Simulation summary

With LDA, we obtain for Ba4HfZr3O12 in Im-3m, no. 229 (ε_biax = +2% in the (001) plane) a volumetric mass density of 6.717 g/cm³, an average nearest-neighbor distance of 2.256 angstrom, a smallest first-neighbour distance of oxygen of 2.046 angstrom, a largest O–ligand distance in the first coordination shell of 2.131 angstrom and a (001) out-of-plane strain of -0.938 %.
With PBE, we obtain for SiGe3O8 in Pmm2, no. 25 a volumetric mass density of 5.614 g/cm³, an average nearest-neighbor distance of 1.842 angstrom, a cell length a of 6.234 angstrom, a lattice parameter b of 6.239 angstrom and a c of 5.688 angstrom.
In experiments on IrTe2 (P-3m1), the density is 10.3 g/cm³ (X-ray density) and a = 3.94, c = 5.406 Å (single crystal, 300 K, single-crystal X-ray diffraction). Calculations on 1T-IrTe2 with PBEsol yield a volumetric mass density of 10.39 g/cm³, an average nearest-neighbor distance of 2.648 angstrom, a cell length a of 3.937 angstrom, a c of 5.326 angstrom and an average Ir-site bond length (6 nearest neighbors) of 2.648 angstrom.
Calculations on Zn3SiO5 in P4/nmm with PBE yield a volumetric mass density of 5.102 g/cm³, an average nearest-neighbor distance of 1.812 angstrom, a cell length a of 6.466 angstrom, a c of 4.737 angstrom and a mean radius of the first coordination shell around the zinc site of 2.170 angstrom.
As measured, SbVO4 (P42/mnm) has a density of 5980 kg/m³. With PBEsol, we obtain for SbVO4 in I-4m2 (remark: not the ground state) a volumetric mass density of 5.273 g/cm³, an average nearest-neighbor distance of 1.994 angstrom, a cell length a of 3.889 angstrom, a c of 9.858 angstrom and an average V-site bond length (6 nearest neighbors) of 1.993 angstrom.
Calculations on NaInF4 in R-3m with PBEsol yield a volumetric mass density of 4.627 g/cm³, an average nearest-neighbor distance of 2.174 angstrom, a cell length a of 3.818 angstrom and an average In-site bond length (8 nearest neighbors) of 2.206 angstrom.
Calculations on Li2FeCl4 in Cmmm, no. 65 with PBEsol yield a volumetric mass density of 2.722 g/cm³, an average nearest-neighbor distance of 2.463 angstrom, a cell length a of 7.226 angstrom, a lattice parameter b of 10.18 angstrom, a c of 3.507 angstrom and an average Fe-site bond length (6 nearest neighbors) of 2.442 angstrom.
Calculations on GaB3PSb2As in Pm, no. 6 with r²SCAN yield a volumetric mass density of 5.390 g/cm³, an average nearest-neighbor distance of 2.150 angstrom, a cell length a of 6.093 angstrom, a lattice parameter b of 3.592 angstrom, a c of 6.356 angstrom and an interaxial angle β in the conventional cell of 90.14 deg.
Calculations on CaPbTe2 in P4/mmm with PBE yield a volumetric mass density of 6.093 g/cm³, an average nearest-neighbor distance of 3.243 angstrom, a cell length a of 4.594 angstrom, a c of 6.487 angstrom and an average Te-site bond length (6 nearest neighbors) of 3.247 angstrom.
Experimentally, Sc2O3 (Ia-3) has a density of 3.864 g/cm³ (powder, given as specific gravity). With PBE, we obtain for A-type Sc2O3 a volumetric mass density of 4.062 g/cm³, an average nearest-neighbor distance of 2.116 angstrom, a cell length a of 3.390 angstrom, a c of 5.666 angstrom and an average Sc-site bond length (7 nearest neighbors) of 2.232 angstrom.
Calculations on WSe3 in P-42_1m, no. 113 with PBE+D3(BJ) yield a volumetric mass density of 5.937 g/cm³, an average nearest-neighbor distance of 2.366 angstrom, a cell length a of 9.747 angstrom, a c of 4.954 angstrom and a min. NN distance for W of 2.358 angstrom.
Calculations on WIrCoNi in Pmmm with PBEsol yield a volumetric mass density of 16.44 g/cm³, an average nearest-neighbor distance of 2.572 angstrom, a cell length a of 3.634 angstrom, a lattice parameter b of 3.641 angstrom, a c of 3.768 angstrom and an average W-site bond length (12 nearest neighbors) of 2.603 angstrom.